First-principles data

Compound; Symmetry; Case; Method; Remark; Result; experiment
hcp aluminum; P63/mmc; under biaxial strain of -2.4% in the (0001) plane, other dimensions fixed; GGA-PBE; -; lowest optical-branch frequency at the BZ center (negative for an imaginary mode) 147.2 cm-1; -
K3SbTe4; R3c; -; PBEsol+D3(BJ); doubtful: it includes the strain energy of another functional's geometry; formation energy from the elements -0.6 eV atom⁻¹; -
potassium hexachlorotellurate; Fm-3m; -; GGA-PBEsol; -; volume 29 Å3/atom; volume = 28.96 Å³/atom (diffraction)
Ba2NbTiO6; P4/mmm; +2% biaxial strain in the (110) plane; GGA-PBEsol; -; "electronic DOS in a window of about ±0.2 eV centered on the Fermi energy 0.209 states/eV per atom; E(ε) − E(0) 10.65 meV atom⁻¹; average in-plane normal stress (+ tensile, − compressive) 6.487 GPa"; -
GeC; P63/mmc; started as NiAs type; r²SCAN; doubtful: it includes the strain energy of another functional's geometry; formation energy from the elements 1.4 eV atom⁻¹; -
2H-tungsten diselenide; -; -3% [0001] uniaxial strain; GW (G₀W₀@PBE); -; theoretical VBM–CBM gap 1.0 eV; WSe2 (P63/mmc): band gap = 1.2 eV (n-type)
CsNaHI; P4mm; -; WC; -; formation energy from the elements -1.0 eV atom⁻¹; -
K6TaNbO16; C2; (001) biaxial strain, ε = -2%; MACE-MPA-0+D3(BJ) (machine-learned potential); -; volume 15 Å3/atom; -
Ni3Si; Pm-3m; on the lattice of Ni3Ge; r²SCAN; -; magnetic moment 0.0 Bohr magnetons per atom; -
In2PAs; P3m1; (0001) biaxial strain, ε = +2%; r²SCAN; -; lowest optical-branch frequency at the BZ center (negative for an imaginary mode) 31.19 cm-1; -
Si2GeO6; C2; -3% biaxial strain in the (001) plane, other dimensions held; vdW-DF2; -; theoretical smallest valence-to-conduction band gap at the same k-point 4.225 eV; -
CdHgS2; P-4m2; +2% strain along [110], no Poisson relaxation; GGA-PBEsol; -; "nearest-neighbor distance averaged over all atoms 2.550 Å; shortest Cd nearest-neighbour distance 2.544 Å; distance from Cd to its farthest first-shell neighbor 2.544 Å"; -
cubic perovskite strontium cobaltite; Pm-3m; (111) biaxial strain, ε = -2%; GGA-PBEsol; -; "electronic DOS in a window of about ±0.2 eV centered on the Fermi energy 0.651 states/eV per atom; spin polarisation in the vicinity of the Fermi level -75.09 %; maximum site-projected spin moment 1.804 μ_B; E(ε) − E(0) 10.27 meV atom⁻¹; average in-plane normal stress (+ tensile, − compressive) -7.549 GPa"; SrCoO3 (cubic perovskite, Pm-3m): ordered moment = 2.5 μB (single crystal, for Co, high-pressure synthesis)
Ti6BSnSi; P-6; -; PET-OMat-S (machine-learned potential); -; volume 16 Å3/atom; -
GaSn11; Cm; -2.4% biaxial strain in the (001) plane, other dimensions held; MACE-MPA-0 (machine-learned potential); -; "E(ε) − E(0) 11.77 meV atom⁻¹; average in-plane normal stress (+ tensile, − compressive) -3.067 GPa"; -
Lu2Si2O7; C2/m; +3% biaxial strain in the (001) plane; optB88-vdW; -; hole effective mass m_h* harmonically averaged over directions 2.001 m_0; -
ScAlN2; P3m1; -; LDA; -; theoretical smallest valence-to-conduction band gap at the same k-point 3.068 eV; -
WO3; Pm-3m; -1.5% uniaxial strain along [001]; HSE06@PBE; -; theoretical VBM–CBM gap 2.1 eV; unstrained WO3 (P21/c): band gap = 2.7 eV (indirect)
PbBrI; P3m1; (0001) biaxial strain, ε = -0.8%; GGA-PBEsol; -; theoretical VBM–CBM gap 2.3 eV; -
CuInPI; I212121; (100) biaxial strain, ε = -3%; GGA-PBEsol; -; "E(ε) − E(0) 8.277 meV atom⁻¹; average in-plane normal stress (+ tensile, − compressive) -1.697 GPa"; -
rutile GeO2; P42/mnm; -1.6% uniaxial strain along [100]; rigid-ion Morse (force field); without LO-TO splitting; highest phonon wavenumber at q = 0 (without LO–TO splitting) 986 cm-1; unstrained GeO2 (rutile-type, P42/mnm): highest zone-centre phonon = 873 cm⁻¹ (300 K, micro-Raman spectroscopy)
InGa2As3; Imm2; +1% biaxial strain in the (010) plane; rev-vdW-DF2; "doubtful: the pseudopotential, basis or grid may have caused an error; without LO-TO splitting"; highest phonon wavenumber at q = 0 (without LO–TO splitting) 246 cm-1; -
LaLuO3; P-3m1; -; MACE-MPA-0 (machine-learned potential); -; "C11 179.3 GPa; C12 152.7 GPa; C13 83.75 GPa; C33 159.7 GPa; C44 56.84 GPa"; -
Hf2ZrNbO8; Amm2; +1.5% strain along [100], no Poisson relaxation; GGA-PBE; doubtful; electronic DOS in a window of about ±0.4 eV centered on the Fermi energy 0.301 states/eV per atom; -